DFT results

| Crystal | Space group | Case | Method | Remark | Result | expt. |
|---|---|---|---|---|---|---|
| triclinic ordered Hf$_{0.25}$Zr$_{0.75}$O$_2$ | P1, no. 1 | - | r2SCAN+D3(BJ)-ATM | - | m$_e$* 2.48 m_e | - |
| r-BN | R3m | sheet, 4 layers | rVV10 | - | theoretical min. direct gap 4.253 eV | BN (hexagonal (h-BN), P63/mmc): smallest direct gap 6.4 eV (film, 300 K, photocurrent spectroscopy) |
| CoSi | - | slab model of the (001) surface, ca. 9 Å thick, outermost cobalt exchanged for ruthenium | GGA-PBEsol | - | DOS within ~0.2 eV of E$_F$ 0.506 states/eV per atom | - |
| orthorhombic Cd$_2$Zn$_2$SnGeO$_8$ | Pmm2, no. 25 | - | GGA-PBEsol | doubtful | direction-averaged hole mass m$_h$ (harmonic mean) 2.992 m_e | - |
| TiNb2N3 | Cmcm | (010) surface, 15.3 Å film | r2SCAN+SOC | - | DOS within ~0.2 eV of E$_F$ 0.405 states/eV per atom | - |
| orthorhombic Ta$_3$N$_5$ (0 0 1) surface | Cmcm, no. 63 | t$_{film}$ = 5.1 Å | LDA | - | valence band maximum below the vacuum level 5.3 eV | Ta3N5 (orthorhombic, Cmcm): ionisation energy 6.2 eV (nanostructure, UPS) |
| L12-ordered Pt$_3$Ni | - | - | SevenNet-0 (machine-learned potential) | not the ground state | average volume per atom 15 A^3/atom | - |
| monoclinic MoReS$_3$Se | Pm, no. 6 | atomically thin sheet, 3L | LDA | doubtful | electron work function 4.4 eV | - |